W₅Mo₂ (space group No. 69) by SevenNet-0 (machine-learned potential) (remark: without LO-TO splitting) => highest-frequency Γ mode without LO–TO splitting 163 cm-1
wurtzite GaP (space group P63mc) by PET-MAD-S 1.6 (machine-learned potential) (remark: without LO-TO splitting) => highest-frequency Γ mode without LO–TO splitting 363 cm-1; vs experimental value: GaP (F-43m): highest zone-centre phonon 364.2 cm⁻¹ (far-infrared ellipsometry)